Ta2NbP3 (No. 164)
functional: PET-OMat-S (machine-learned potential)
bulk modulus B: 176 GPa

ordered AlP0.5As0.5 (No. 160)
functional: PET-OMAD-S+D3(BJ) (machine-learned potential)
bulk modulus B: 80 GPa

AgBiF4 (Cmmm)
functional: SevenNet-l3i5 (machine-learned potential)
bulk modulus B: 31 GPa

PbMnSe2 (No. 141)
functional: SevenNet-0 (machine-learned potential)
bulk modulus B: 67 GPa

rhombohedral barium metatitanate (No. 160)
functional: DFT-PBE
bulk modulus B: 95 GPa
experimental value: bulk modulus 124 GPa (rhombohedral perovskite, 175 K, high-pressure neutron powder diffraction)

antiperovskite Ca3PbO (Pm-3m)
functional: WC
bulk modulus B: 57 GPa

ZnPbS2 (No. 166)
functional: WC
bulk modulus B: 85 GPa

MgPbO3 (No. 161)
functional: DFT-PBE
bulk modulus B: 118 GPa

TaSi3C2Ge2 (No. 8)
functional: PET-OMAD-S (machine-learned potential)
bulk modulus B: 142 GPa

B2 cobalt monoaluminide (No. 221)
functional: DFT-PBEsol
bulk modulus B: 194 GPa
experimental value: bulk modulus 162 GPa (CsCl type)

Hf3NbO8 (No. 38)
functional: SevenNet-0 (machine-learned potential)
bulk modulus B: 164 GPa

AgPb (No. 221)
functional: DFT-PBEsol
bulk modulus B: 67 GPa

scandium orthotantalate (ScTaO4) (No. 14)
functional: SevenNet-0 (machine-learned potential)
bulk modulus B: 166 GPa

Li2NbBiO6 (No. 146)
functional: SevenNet-0 (machine-learned potential)
bulk modulus B: 64 GPa

Ni (Fm-3m)
functional: DFT-PBE
bulk modulus B: 195 GPa
experimental value: bulk modulus 186 GPa (300 K)

CoRhAl2 (No. 44)
functional: MACE-MPA-0 (machine-learned potential)
bulk modulus B: 196 GPa